{"formula": "MoSnO4", "sg": "I41md", "xc": "HSE06", "net spin moment [Bohr magnetons per atom]": 0.33}
{"formula": "Ti2VNbO8", "sg": "C222", "xc": "GGA-PBEsol", "net spin moment [Bohr magnetons per atom]": 0.16}
{"formula": "Mn2Cd2SSe3", "sg": "P1", "case": "-1.2% axial strain in the [001] direction", "xc": "GGA-PBEsol", "net spin moment [Bohr magnetons per atom]": 0.00}
{"formula": "CrWO3", "sg": "R-3c", "xc": "LDA", "net spin moment [Bohr magnetons per atom]": 0.85}
{"formula": "NiTi2ScO6", "sg": "R3", "xc": "r²SCAN", "net spin moment [Bohr magnetons per atom]": 0.10}
{"formula": "Ni3Co5", "sg": "Cmmm", "case": "uniaxial [100] strain of +2.25%, laterally clamped", "xc": "GGA-PBEsol", "net spin moment [Bohr magnetons per atom]": 1.27}
{"formula": "Ni2Pt5Co2Fe", "sg": "P2/m", "xc": "r²SCAN", "net spin moment [Bohr magnetons per atom]": 1.11}
{"formula": "iron(II) chloride", "sg": "P21", "xc": "r2SCAN+rVV10", "remark": "not the ground state", "net spin moment [Bohr magnetons per atom]": 0.00, "expt.": "FeCl2 (R-3m): saturation moment per atom 1.467 μB (single crystal, in a saturating field, 4.2 K, saturation magnetisation above the metamagnetic transition)"}
{"formula": "Pt4CoAl5", "sg": "P4/mmm", "case": "+4.5% shear strain between [001] and [100]", "xc": "GGA-PBEsol", "net spin moment [Bohr magnetons per atom]": 0.07}
{"formula": "TiTa3O8", "sg": "I-42m", "xc": "GGA-PBEsol", "net spin moment [Bohr magnetons per atom]": 0.25}
{"formula": "WUB4", "sg": "Cmmm", "case": "biaxial ε_∥ = +1%, (001) plane", "xc": "GGA-PBEsol", "remark": "doubtful", "net spin moment [Bohr magnetons per atom]": 0.12}
{"formula": "Cr5Te4", "sg": "I4/m", "case": "constrained to the Ti5Te4 lattice", "xc": "GGA-PBEsol", "remark": "doubtful", "net spin moment [Bohr magnetons per atom]": 0.85}
{"formula": "Ti4FeAl2O", "sg": "P-3m1", "xc": "GAM", "remark": "doubtful: it relaxed to a cell whose proportions differ from the given one's by over 8%", "net spin moment [Bohr magnetons per atom]": 0.29}
{"formula": "AlNi6Fe5", "sg": "Immm", "case": "+0.75% axial strain in the [001] direction", "xc": "HSE06", "net spin moment [Bohr magnetons per atom]": 1.57}
{"formula": "CoMn2Si3", "sg": "Cmmm", "case": "+4.5% axial strain in the [100] direction", "xc": "PBEsol+SOC", "net spin moment [Bohr magnetons per atom]": 0.00}
{"formula": "CoPb2TeO6", "sg": "R-3", "case": "+2.4% axial strain in the [0001] direction", "xc": "GGA-PBEsol", "net spin moment [Bohr magnetons per atom]": 0.30}
{"formula": "CoAu2In2", "sg": "P3m1", "xc": "HSE06", "net spin moment [Bohr magnetons per atom]": 0.40}
{"formula": "PdCo6Ge4", "sg": "P3m1", "xc": "MVS", "net spin moment [Bohr magnetons per atom]": 0.63}
{"formula": "CrMo2O8", "sg": "P-3m1", "xc": "SCAN", "net spin moment [Bohr magnetons per atom]": 0.18}
{"formula": "Ni5Co", "sg": "P-62m", "case": "+2% biaxial strain in (0001), no Poisson relaxation", "xc": "r²SCAN", "net spin moment [Bohr magnetons per atom]": 0.92}
{"formula": "MnFePd3Ni3", "sg": "C2/m", "xc": "LDA", "net spin moment [Bohr magnetons per atom]": 1.18}
{"formula": "vanadium ditelluride", "sg": "P63mc", "xc": "r2SCAN+rVV10", "net spin moment [Bohr magnetons per atom]": 0.43}
{"formula": "V2Al2BaO8", "sg": "P-3", "case": "constrained to the BaAl2Zr2O8 lattice", "xc": "HSE06", "net spin moment [Bohr magnetons per atom]": 0.15}
{"formula": "GaMnSc2", "sg": "P4/mmm", "xc": "GGA-PBEsol", "net spin moment [Bohr magnetons per atom]": 0.28}